Computed values

Within PBE, a (111) film of iron (~8 Å thick, outermost Fe replaced by Ru) is found to have an electron work function of 5.03 eV. Within PBE, a neutral sulfur-on-arsenic antisite defect in a sheet of As1 S1 Sb1 Te2 (supercell of 35 atoms at an in-plane biaxial strain of +1.5%) (remark: doubtful) is found to have an electron work function of 5.55 eV. the (001) B20 ruthenium monosilicide surface (slab thickness = 7.1 Å) was studied in PBE, where its electron work function equals 4.69 eV. the (001) cubic nickel diphosphide surface (slab thickness = 13.5 Å) was studied in PBEsol, where its electron work function equals 4.97 eV. Within PBE+D3(BJ), a sheet of 3R-tantalum(IV) sulfide [No. 160] (number of layers: 2) is found to have an electron work function of 5.96 eV. When TaS2 (P63/mmc) is measured, the work function is 5.6 eV. Within LDA, the (001) surface of rock-salt NbC [Fm-3m] (13.4 Å film) is found to have an electron work function of 4.02 eV. When NbC (Fm-3m) is measured, the work function is 4.02 eV (298 K). the (10-10) Au1 Cu1 In2 surface [No. 164] (slab thickness = 14.6 Å) was studied in PBEsol, where its electron work function equals 3.98 eV. Within PBE+D3, the (100) Cu1 La1 Sb2 surface [No. 129] (slab thickness = 4.4 Å) is found to have an electron work function of 4.13 eV. Within PBEsol, the (100) Ge2 Pd2 Sr1 surface [No. 139] (slab thickness = 4.4 Å) is found to have an electron work function of 3.75 eV. the (10-11) Ag1 Au4 surface [No. 166] (slab thickness = 7.6 Å) was studied in PBE+D4, where its electron work function equals 5.08 eV. Within PBE, a (111) film of ruthenium metal (~11 Å thick, outermost Ru replaced by Rh) is found to have an electron work function of 4.94 eV. Within PBE, the (100) surface of CaGa3Si [I4mm] (6.8 Å film) is found to have an electron work function of 3.95 eV. Within PBEsol, the (100) Al4 Ba1 surface [No. 139] (slab thickness = 9.0 Å) is found to have an electron work function of 3.53 eV. A substitutional antimony impurity at the tungsten site in a sheet of Se1 Te1 W1 (1-in-12 replacement) was studied in PW91 (remark: doubtful), where its electron work function equals 4.93 eV. A (11-20) film of Hg2 Th1 (~7 Å thick, outermost Hg replaced by In) was studied in PBEsol, where its electron work function equals 4.00 eV. A neutral tin-on-selenium antisite defect (next to 2 Sn and 1 Zr) in a sheet of Pt1 S4 Se4 Sn2 Zr1 (supercell of 36 atoms) was studied in r²SCAN (remark: doubtful), where its electron work function equals 4.93 eV.